Computed values

CH2B3N3 [Pmm2, No. 25]
functional: evGW0
computed Eg: 6.84 eV

orthorhombic platinum monogermanide
functional: DFT (r2SCAN)
volume per atom: 16.4 Å^3/atom
observed: volume 16.08 Å³/atom (diffraction)

Cs5TlSc2(BO3)4 [P1], (001) surface
functional: DFT (r2SCAN)
surface energy σ: 0.16 J m⁻²

MgPt2Al4 [R-3m, No. 166], wavelength: 800, thickness: 10
functional: PBEsol, for the best-conducting or the mean polarisation
lowest plasmon excitation energy (polarization-averaged or polarized along the best-conducting direction): 1.79 eV

V2Fe4GeSi [P4/mmm, No. 123]
functional: DFT (r2SCAN)
bulk modulus: 194 GPa

Ba2CuO3 [Immm, No. 71]
functional: r2SCANh
largest atom-resolved magnetic moment: 0.56 μB
Js: 0.00 T

Mg2HgZnSb4 [P2_1, No. 4]
functional: DFT (r2SCAN)
bulk modulus: 44 GPa

Fe(OH)F [R3m, No. 160]
functional: r2SCAN+rVV10
remark: the magnetic order is undecided
largest atom-resolved magnetic moment: 3.39 μB
Js: 0.00 T

NaGaSi3As2 [R3m]
functional: DFT (r2SCAN)
net magnetization: 0.00 Bohr magnetons per atom

GeOS [I2_12_12_1, No. 24]
functional: r2SCANh
net magnetization: 0.00 Bohr magnetons per atom

SnGeTe2 [P2/m, No. 10]
functional: perturbation theory (r2SCAN)
ε∞ (AMSET input): 16.7

willemite (zinc silicate)
functional: DFT (PBEsol)
heat of formation: -2.09 eV/atom
observed: formation enthalpy -1636.7 kJ/mol, or -2.4233 eV/atom (298 K)

NaLiMnTe2 [P3m1]
functional: r2SCAN+rVV10
shear modulus: 15 GPa
E-modulus: 39 GPa

UCo [I2_13, No. 199]
functional: DFT (r2SCAN)
net magnetization: 0.00 Bohr magnetons per atom

ZnAlSiN3 [P21], temperature: 300
functional: Boltzmann equation in r2SCAN
orientationally averaged κ_lat at 300 K from r2SCAN: 53.3 W/mK
average frequency-normalised phonon linewidth at 300 K (Boltzmann transport, r2SCAN): 0.53 %
r2SCAN BTE coherent share of κ_lat at 300 K: 0.53 %

LaBi2Te4I [R3m, No. 160]
functional: HSE06 with spin-orbit coupling
proportion of conduction band edge spin polarization along one axis, HSE06 hybrid functional: 50 %
HSE06 spin-splitting energy ΔE at the CBM: 317 meV
HSE06+SOC band gap: 0.19 eV
proportion of spin along one axis at the top of the valence band (HSE06 functional): 50 %
VBM spin splitting (HSE06): 186 meV
VBM k-linear spin-splitting strength (HSE06+SOC): 2.19 eV Å

Mo4BS8Br3(0001) [P-6, No. 174]
functional: r2SCAN+rVV10
surface energy σ: 0.13 J m⁻²

LiMg4Cd2Ga [I4/mcm, No. 140]
functional: r2SCAN, for the best-conducting or the mean polarisation
lowest plasmon excitation energy (polarization-averaged or polarized along the best-conducting direction): 11.65 eV

Li3CdGeP3(010) [Cc, No. 9]
functional: DFT (r2SCAN)
E_vac − E_VBM: 5.27 eV

Ni3PdZn4 [P4/mmm, No. 123]
functional: DFT (r2SCAN)
density: 9.28 g/cm³
E_hull (compound itself excluded from the hull): 14 meV per atom
E_coh: 3.32 eV/atom
electronic density of states at the Fermi level N(EF): 0.31 per eV per atom

PdSi3P4 [I-42m]
functional: r2SCAN+rVV10
heat of formation: -0.25 eV/atom

Y4BiO4Te [P4/mmm, No. 123]
functional: DFT (r2SCAN)
net magnetization: 0.00 Bohr magnetons per atom

RaBaSi [Pnma, No. 62]
functional: DFT (r2SCAN)
computed minimum vertical gap between the valence and conduction bands: 0.06 eV

YTiTaO6 (yttrium titanium tantalate) [Cm, No. 8]
functional: r2SCANh
εs: 20.6
observed: YTiTaO6 (alloy, Pbcn): static permittivity 22.1 (98% dense, microwave post resonator)